Simulation summary

Compound, Space group, Case, Theory, Result, experiment
Ge₂PBr, "Pmn2₁, no. 31", "isolated sheet, 1L nanosheet", rev-vdW-DF2, E_form -0.25 eV per atom, -
ReO3-type AlF₃, -, "Oᵢ[0], cell size N_atoms = 32", LAK, calculated width of the largest electronic gap close to EF 4.618 eV; calculated E_gap (HOMO-LUMO) 4.618 eV, undoped AlF3 (R-3c): band gap 11.0 eV (approximate value)
Ca₃NAs, "Pnma, no. 62", -, HSE06@PBE, calculated energy band gap 1.93 eV, -
GaN, -, "(10-10) slab, t_film = 8.4 Å", GGA-PBE, γ_surf 1.54 J m⁻², -
SrCaPBr, P4/mmm, "(110) surface, 12.3 Å film", GGA-PBEsol, CBM depth below vacuum 2.88 eV, -
ZnGeN₂, "P2₁/c, no. 14", "(010) slab, t_film = 12.7 Å", RPBE, CBM depth below vacuum 3.95 eV, -
ordered PbS₀.₅Se₀.₅, "R-3m, no. 166", "Cl_Se, on 1 of 7 sublattice sites", optB88-vdW, calculated width of the largest electronic gap close to EF 0.613 eV; calculated E_gap (HOMO-LUMO) 0.000 eV, "undoped PbS0.5Se0.5 (alloy, Fm-3m): band gap 0.33 eV (300 K)"
VOBr, "Pmmn, no. 59", "isolated sheet, 1L nanosheet", PBE+D3(BJ), cleavage energy 0.29 J m⁻², -